| compound | symmetry | theory | remark | compression modulus [GPa] | measured |
|---|---|---|---|---|---|
| intermetallic Ca₂Bi | I4/mmm | DFT-PBE | - | 31 | - |
| Cs₂ZrI₆ (cesium zirconium iodide) | Fm3̄m | DFT-PBEsol | - | 11 | - |
| ordered In₀.₅Ga₀.₅N | P3m1 | PET-OMAD-S (machine-learned potential) | - | 150 | - |
| intermetallic Ag₃Sn | Pm3̄m | DFT (LDA) | - | 116 | - |
| intermetallic Co₇Fe₃ | P3m1 | PET-OMat-S (machine-learned potential) | - | 99 | - |
| wurtzite indium(III) phosphide | - | DFT-PBE | - | 61 | InP (F-43m): bulk modulus 71 GPa (from measured elastic constants) |
| BiSbSeTe2 | R3m | PBE+D3 | - | 26 | - |
| zirconium tantalum silicide ZrTa₃Si₈ | Amm2 | SevenNet-l3i5 (machine-learned potential) | - | 168 | - |
| strontium lanthanum gold silicide SrLaAuSi₃ | Amm2 | PET-MAD-S 1.6 (machine-learned potential) | - | 70 | - |
| PdCo3 | Pmmm | PET-OMat-S (machine-learned potential) | - | 168 | - |
| intermetallic Co₂NiPt | I4/mmm | SevenNet-0 (machine-learned potential) | - | 201 | - |
| copper zinc chromium oxide CuZnCr₄O₈ | I4̄m2 | MACE-MPA-0 (machine-learned potential) | doubtful | 157 | - |